Calculations on Y3Zn11 [Immm] with DFT (r2SCAN) yield an E_f of -0.38 eV atom⁻¹. With hybrid DFT (HSE06), we obtain for Li2PS3 [P-31m, #162] a calculated band-gap energy of 3.61 eV. Experiment gives Li2PS3 (trigonal P321) a band gap of 3.74 eV (powder, diffuse reflectance spectroscopy). With r2SCANh, we obtain for MgIn2Te4 [I-4, #82] a calculated direct band gap of 2.22 eV, a calculated band gap with SOC of 1.94 eV, a density of 5.04 g/cm³ and an energy relative to the most stable decomposition products of -12 meV atom⁻¹. In experiments on MgIn2Te4 (β-Cu2HgI4 type, I-42m), the density is 5.39 g/cm³. Calculations on HfRuSb [P-62m, #189] with DFT (r2SCAN) yield a density of 11.97 g/cm³, an energy relative to the most stable decomposition products of 165 meV atom⁻¹, an E_coh per atom of 5.56 eV atom⁻¹ and a density of states at the Fermi level of 0.59 per eV per atom. Calculations on K2RuH6 [Fm-3m] with DFT (r2SCAN) yield a density of 2.17 g/cm³, an energy relative to the most stable decomposition products of 245 meV atom⁻¹ and an E_coh per atom of 2.47 eV atom⁻¹. With DFT (PBE), we obtain for Sc3Mg4Ni2 [I4/mmm, #139] a total magnetic moment per atom of 0.00 μ_B/atom. Calculations on KCdInP2 [I-4m2] with hybrid DFT (HSE06) yield a calculated band-gap energy of 0.98 eV. Calculations on Ba2Fe2O5 [R-3m, #166] with DFT (r2SCAN) yield a largest atom-resolved magnetic moment of 3.39 μ_B, a saturation magnetisation μ_0M_s of 0.00 T and an energy of the lowest non-ferromagnetic order relative to the ferromagnetic state of -366.2 meV per magnetic atom. When BaFeO2.5 (monoclinic vacancy-ordered perovskite, P21/c) is measured, the ordered moment is 3.8 μB (for Fe, 300 K, neutron powder diffraction). With DFT (r2SCAN), we obtain for Na2LiSn [R-3m, #166] a total magnetic moment per atom of 0.00 μ_B/atom. With r2SCAN+rVV10, we obtain for Cs3CuS2 [R-3c, #167] an average volume per atom of 37.9 A^3/atom. With r2SCAN+U, we obtain for CoMnF4 [P2, #3] an E_f of -2.62 eV atom⁻¹. Calculations on TlInSi2Se6 [I4/mcm] with hybrid DFT (HSE06) yield a calculated direct band gap of 2.74 eV.